Computed values

| compound | space group | system | functional | remark | result | measured |
|---|---|---|---|---|---|---|
| SO₃ (sulfuric anhydride) | P2₁/c, #14 | Te(S), 1 in 8 | HSE06+D3(BJ) | - | calculated largest gap near EF 4.689 eV; calculated HOMO-LUMO energy gap ΔEHL 4.689 eV | - |
| bridgmanite (magnesium metasilicate) | Pnma, #62 | Cu(Mg), 1 in 8 | DFT (r2SCAN) | - | calculated largest gap near EF 4.698 eV; calculated HOMO-LUMO energy gap ΔEHL 0.806 eV | undoped MgSiO3 (enstatite, Pbca): band gap = 8.8 eV (300 K, normal-incidence specular reflectance) |
| Na₂BiSbTe₄ | P2/m, #10 | neutral Sb(Bi), 32-atom cell | AK13 | - | calculated largest gap near EF 1.523 eV; calculated HOMO-LUMO energy gap ΔEHL 1.523 eV | - |
| Rb₄AuBr₃ | Cmmm, #65 | - | r2SCAN+rVV10 | - | calculated largest gap near EF 3.673 eV; calculated HOMO-LUMO energy gap ΔEHL 3.673 eV | - |
| Ga₄AlAsSb₄ | Cm, #8 | - | evGW@r2SCAN | - | calculated largest gap near EF 1.008 eV; calculated HOMO-LUMO energy gap ΔEHL 1.008 eV | - |
| MgHgSi₂P₄ | I4̄, #82 | - | HSE12s | - | calculated largest gap near EF 2.130 eV; calculated HOMO-LUMO energy gap ΔEHL 2.130 eV | - |
| ferroelectric lithium metatantalate | - | Cu(Li), 1 in 14 | HSE03+SOC | - | calculated largest gap near EF 2.822 eV; calculated HOMO-LUMO energy gap ΔEHL 2.822 eV | undoped LiTaO3 (R3c): band gap = 4.7 eV |
| Cd4S3Se | P-4m2 | N substituting for S (site 1 of 2), 1 in 12 | hybrid DFT (HSE06) | - | calculated largest gap near EF 1.609 eV; calculated HOMO-LUMO energy gap ΔEHL 0.000 eV | - |
| Ag2GeS3 | Cm | Ru substituting for Ag, 1 in 12 | hybrid DFT (HSE06) | - | calculated largest gap near EF 1.002 eV; calculated HOMO-LUMO energy gap ΔEHL 0.000 eV | undoped Ag2GeS3 (Cmc21): band gap = 1.98 eV (optical absorption edge) |
| KNa2BiBr6 | R3 | Zn substituting for Na (site 2 of 2), 1 in 6 | DFT-PBEsol | - | calculated largest gap near EF 2.576 eV; calculated HOMO-LUMO energy gap ΔEHL 0.189 eV | - |
| CsNa₂SbSe₄ | I4̄2m, #121 | - | DFT (r2SCAN) | - | calculated largest gap near EF 1.995 eV; calculated HOMO-LUMO energy gap ΔEHL 1.995 eV | - |
| InGa₃Te₂Se₂ | R3m, #160 | neutral V(Se) (site 1 of 2), 32-atom cell | HSE06+D3(BJ) | - | calculated largest gap near EF 1.069 eV; calculated HOMO-LUMO energy gap ΔEHL 1.069 eV | - |
| GaAlSeS | P3m1, #156 | neutral S(Se), 36-atom cell | DD-r2SCANH+SOC | - | calculated largest gap near EF 2.531 eV; calculated HOMO-LUMO energy gap ΔEHL 2.531 eV | - |
| In₇NP₆ | Imm2, #44 | - | HISS | - | calculated largest gap near EF 0.807 eV; calculated HOMO-LUMO energy gap ΔEHL 0.807 eV | - |
| AgCrTiS₄ | P2, #3 | neutral Cr(Ti) (site 1 of 2), 28-atom cell | hybrid DFT (HSE06) | doubtful: the moment doesn't fit the electron count, so bands are partly filled on this k-mesh | calculated largest gap near EF 0.926 eV; calculated HOMO-LUMO energy gap ΔEHL 0.000 eV; net spin magnetization integrated over the cell 14.75 μB; largest atomic spin magnetic moment 3.028 μB | - |
| MgLa₂TiO₆ | P2₁/c, #14 | Pb(La), 1 in 8 | hybrid DFT (HSE06) | - | calculated largest gap near EF 2.768 eV; calculated HOMO-LUMO energy gap ΔEHL 1.120 eV; net spin magnetization integrated over the cell 1 μB; largest atomic spin magnetic moment 0.181 μB | - |
| Ag₃HfF₇ | Cm, #8 | Cl(F) (site 2 of 5), 3.57% Cl | DFT-PBEsol | - | calculated largest gap near EF 1.414 eV; calculated HOMO-LUMO energy gap ΔEHL 1.414 eV | - |
| WSSe | P6̄m2, #187 | - | HSE12 | - | calculated largest gap near EF 1.337 eV; calculated HOMO-LUMO energy gap ΔEHL 1.337 eV | WSSe (P3m1): optical gap = 1.9 eV (film, 1 layer, 0 K, photoluminescence) |
| MnZn₃Te₄ | P4̄2m, #111 | P(Te), 1 in 16 | DFT-PBEsol | - | calculated largest gap near EF 0.686 eV; calculated HOMO-LUMO energy gap ΔEHL 0.000 eV | - |
| Rb₃Li₂I₅ | Immm, #71 | Se(I) (4-fold site), 1 in 25 | DFT (r2SCAN) | - | calculated largest gap near EF 3.059 eV; calculated HOMO-LUMO energy gap ΔEHL 0.901 eV | - |
| hexagonal delafossite YCuO₂ | - | As(O), 1 in 16 | r2SCAN+rVV10 | - | calculated largest gap near EF 1.340 eV; calculated HOMO-LUMO energy gap ΔEHL 0.000 eV | undoped YCuO2 (phase not stated): optical gap = 3.5 eV |
| Li₂MgBr₄ | Cmmm, #65 | Au(Mg), 1 in 8 | AM05 | - | calculated largest gap near EF 2.737 eV; calculated HOMO-LUMO energy gap ΔEHL 0.259 eV | - |
| Mg₂MnGaN₄ | Pmn2₁, #31 | neutral Ga(Mn), 32-atom cell | hybrid DFT (HSE06) | doubtful | calculated largest gap near EF 0.714 eV | - |
| Rb2SrCdAs2 | P-4m2 | neutral Sr-on-Rb antisite, 24-atom cell | DFT (r2SCAN) | - | calculated largest gap near EF 0.615 eV; calculated HOMO-LUMO energy gap ΔEHL 0.000 eV | - |
| PbFe₂P₄O₁₄ | P1̄, #2 | N(O) (site 1 of 7), 1 in 28 | hybrid DFT (HSE06) | not the ground state | calculated largest gap near EF 2.409 eV; calculated HOMO-LUMO energy gap ΔEHL 2.409 eV; net spin magnetization integrated over the cell 19 μB; largest atomic spin magnetic moment 4.313 μB | - |
| Cd₇Se₅Te₂ | I4̄m2, #119 | neutral V(Te), 28-atom cell | PBEsol0 | - | calculated largest gap near EF 1.875 eV; calculated HOMO-LUMO energy gap ΔEHL 1.875 eV | - |
| CaCrF₅ | C2/m, #12 | - | hybrid DFT (HSE06) | - | calculated largest gap near EF 5.281 eV; calculated HOMO-LUMO energy gap ΔEHL 5.281 eV; largest atomic spin magnetic moment 2.852 μB | - |
| Y3ScO6 | R-3 | - | mBJ | - | calculated largest gap near EF 6.082 eV; calculated HOMO-LUMO energy gap ΔEHL 6.082 eV | - |
| CaSn₄Se₅ | Immm, #71 | neutral V(Se) (site 1 of 3), 30-atom cell | hybrid DFT (HSE06) | - | calculated largest gap near EF 0.371 eV; calculated HOMO-LUMO energy gap ΔEHL 0.371 eV | - |
| CdZn2S3 | Imm2 | - | hybrid DFT (HSE06) | - | calculated largest gap near EF 2.729 eV; calculated HOMO-LUMO energy gap ΔEHL 2.729 eV | - |
| SrMgSe₂ | R3̄m, #166 | La(Sr), 1 in 7 | DD-r2SCANH | - | calculated largest gap near EF 3.093 eV; calculated HOMO-LUMO energy gap ΔEHL 0.000 eV | - |
| K₂N₂O₅ | P1, #1 | neutral V(O) (site 5 of 5), 54-atom cell | hybrid DFT (HSE06) | doubtful | calculated largest gap near EF 2.321 eV | - |